First-principles data

formula, symmetry, case, functional, remark, result, measured
Cu, Fm-3m, "-2.4% biaxial strain in the (001) plane, other dimensions held", rVV10, -, electronic density of states near the Fermi level (within about 0.2 eV) 0.297 states/eV per atom; average Fermi velocity 11.02 10⁵ m/s; unscreened plasma energy averaged over polarisation directions 9.057 eV; intraband plasma frequency ωp (E ∥ ab) 9.045 eV; c-axis Drude plasma frequency 9.079 eV; (ρλ)_avg over directions 6.622 10⁻¹⁶ Ω m², "unstrained Cu (Fm-3m): plasma energy 8.4 eV (300 K, infrared Drude fit), plasma energy 8.8 eV (Drude fit to optical data)"
AlB2-type VB2, -, under 5 GPa, DFT (LDA), -, electronic density of states near the Fermi level (within about 0.2 eV) 0.376 states/eV per atom; average Fermi velocity 5.165 10⁵ m/s; unscreened plasma energy averaged over polarisation directions 6.306 eV; intraband plasma frequency ωp (E ∥ ab) 6.018 eV; c-axis Drude plasma frequency 6.847 eV; (ρλ)_avg over directions 6.959 10⁻¹⁶ Ω m², -
Al, -, under 12 GPa, DFT (PBEsol), -, electronic density of states near the Fermi level (within about 0.2 eV) 0.355 states/eV per atom; average Fermi velocity 14.62 10⁵ m/s; unscreened plasma energy averaged over polarisation directions 12.35 eV; (ρλ)_avg over directions 5.148 10⁻¹⁶ Ω m², "Al (Fm-3m) at ambient pressure: plasma energy 15 eV, product of resistivity and mean free path 7.6 10⁻¹⁶ Ω m² (single crystal, by Fuchs' model, residual resistivity against thickness)"
LaAs, Fm-3m, lattice fixed to that of LaP, DFT (r2SCAN), doubtful, electronic density of states near the Fermi level (within about 0.2 eV) 0.050 states/eV per atom, -
Ni3CdP, Pm-3m, -, DFT (r2SCAN), -, electronic density of states near the Fermi level (within about 0.2 eV) 0.423 states/eV per atom; unscreened plasma energy averaged over polarisation directions 3.727 eV; (ρλ)_avg over directions 14.93 10⁻¹⁶ Ω m², -
Ca3SiN, Pm-3m, -, PBEsol+SOC, -, electronic density of states near the Fermi level (within about 0.2 eV) 0.758 states/eV per atom, -
CuAg2Sn, Fm-3m, lattice fixed to that of LiAg2Sn, WC, -, electronic density of states near the Fermi level (within about 0.2 eV) 0.217 states/eV per atom; average Fermi velocity 11.80 10⁵ m/s, -
L12 LaPd3, Pm-3m, (001) plane strained biaxially by -1.2%, DFT (r2SCAN), doubtful, electronic density of states near the Fermi level (within about 0.2 eV) 0.230 states/eV per atom, -
TaNbMo, I4mm, lattice fixed to that of TaWMo, DFT (PBEsol), -, electronic density of states near the Fermi level (within about 0.2 eV) 0.819 states/eV per atom; average Fermi velocity 5.760 10⁵ m/s; unscreened plasma energy averaged over polarisation directions 7.701 eV; intraband plasma frequency ωp (E ∥ ab) 8.123 eV; c-axis Drude plasma frequency 6.777 eV; (ρλ)_avg over directions 5.966 10⁻¹⁶ Ω m², -
α-Ti, P63/mmc, -1.6% biaxial strain in the (0001) plane, DFT (PBEsol), -, electronic density of states near the Fermi level (within about 0.2 eV) 1.057 states/eV per atom; average Fermi velocity 2.750 10⁵ m/s; unscreened plasma energy averaged over polarisation directions 3.872 eV; intraband plasma frequency ωp (E ∥ ab) 3.764 eV; c-axis Drude plasma frequency 4.080 eV; (ρλ)_avg over directions 11.57 10⁻¹⁶ Ω m², unstrained Ti (P63/mmc): plasma energy 2.52 eV (Drude fit by eye to infrared optical constants)
hcp Zn, P6_3/mmc, +1.2% [11-20] uniaxial strain, rev-vdW-DF2, -, electronic density of states near the Fermi level (within about 0.2 eV) 0.204 states/eV per atom; average Fermi velocity 13.86 10⁵ m/s; strain energy per atom 0.844 meV per atom; stress along the uniaxial loading direction (positive for tension) 1.494 GPa, -
rock-salt ScS, -, -, DFT (r2SCAN), -, electronic density of states near the Fermi level (within about 0.2 eV) 0.515 states/eV per atom; average Fermi velocity 7.506 10⁵ m/s; unscreened plasma energy averaged over polarisation directions 6.702 eV; (ρλ)_avg over directions 8.651 10⁻¹⁶ Ω m², -